First-principles data

Calculations on Ce7Ni3 in P63mc with HSE06 yield a formation energy per atom of -0.24 eV atom⁻¹.
Calculations on AlOCl (aluminum oxychloride) in Pmmn with MS2 yield a formation energy per atom of -2.50 eV atom⁻¹. Experimentally, it has a formation enthalpy of -794.8 kJ/mol (powder, 298 K, solution calorimetry).
Calculations on CdSiP₂ (cadmium silicon phosphide) in I4̄2d with BEEF-vdW yield a formation energy per atom of -0.22 eV atom⁻¹. Experiment gives CdSiP2 (I-42d) a formation enthalpy of -108.8 kJ/mol.
Calculations on ScRh3 in Pm-3m with r²SCAN+D3 yield a formation energy per atom of -0.66 eV atom⁻¹. In the lab, ScRh3 (Pm-3m) shows a formation enthalpy of -206.8 kJ/mol (powder, direct synthesis calorimetry).
Calculations on chalcopyrite zinc silicon phosphide with SCAN yield a formation energy per atom of -0.39 eV atom⁻¹. Experimentally, it has a formation enthalpy of -123.9 kJ/mol.
Calculations on cubic cadmium selenide in F4̄3m with PBE yield a formation energy per atom of -0.63 eV atom⁻¹. When CdSe (α (hexagonal), P63mc) is measured, the formation enthalpy is -136 kJ/mol (298 K).
With r²SCAN+rVV10, we obtain for V₆O₁₃ (hexavanadium tridecaoxide) in C2/m a formation energy per atom of -2.63 eV atom⁻¹. When it is measured, the formation enthalpy is -4440.5 kJ/mol, or -2.4223 eV/atom (298 K).
Calculations on rock-salt RbBr in Fm-3m with r2SCAN yield a formation energy per atom of -1.99 eV atom⁻¹. As measured, it has a formation enthalpy of -95.82 kcal/mol (298 K).
Calculations on orthorhombic calcium stannate with HSE06+D3 yield a formation energy per atom of -2.45 eV atom⁻¹.
Calculations on NaBrO₃ (sodium bromate) in P2₁3 with rVV10 yield a formation energy per atom of -0.67 eV atom⁻¹. In the lab, it shows a formation enthalpy of -0.7104 eV/atom (single crystal).
Calculations on GdN in Fm-3m with HSE06+D3 yield a formation energy per atom of -1.80 eV atom⁻¹. When GdN (Fm-3m) is measured, the formation enthalpy is -331 kJ/mol, or -1.72 eV/atom (rock salt).
With PBE0, we obtain for rynersonite (calcium metatantalate) a formation energy per atom of -3.14 eV atom⁻¹.
With r²SCAN0, we obtain for CoB (cobalt monoboride) in Pnma a formation energy per atom of 0.08 eV atom⁻¹.
Calculations on La₅Si₃ in I4/mcm with RPBE yield a formation energy per atom of -0.59 eV atom⁻¹.
With vdW-DF-cx, we obtain for Tl₂CdSnSe₄ in I4̄2m a formation energy per atom of -0.43 eV atom⁻¹.
Calculations on L12 TiRh₃ with r²SCAN0 yield a formation energy per atom of -0.85 eV atom⁻¹.